formula & space group & system & theory & remark & cell volume per atom [Å³ per atom] & expt. \\
\hline
In5GaP4Sb2 & Pmm2 & -0.8% biaxial strain in the (010) plane & DFT (PBEsol) & - & 27.0 & - \\
Cd4Se3Te & #8 & biaxial ε∥ = +1.2%, (100) plane & vdW-DF-cx & - & 30.1 & - \\
SnGePb4 & #156 & - & DFT (r2SCAN) & - & 37.5 & - \\
MgCdSeTe & #160 & biaxial ε∥ = -2%, (10-10) plane & PET-MAD-S 1.6 (machine-learned potential) & - & 30.2 & - \\
Ag2ZnSnS4 & C2 & - & MACE-MPA-0 (machine-learned potential) & - & 23.6 & - \\
CdSiO3 & P21/c & - & PET-OMat-S+D3(BJ) (machine-learned potential) & - & 13.0 & volume = 12.62 Å³/atom (293 K, diffraction) \\
ZrSPo & Pnma & - & rVV10 & - & 28.8 & - \\
Pb2FeTaO6 (lead ferrotantalate) & #25 & +2% uniaxial deformation along [001] & DFT (r2SCAN) & not the ground state & 13.3 & - \\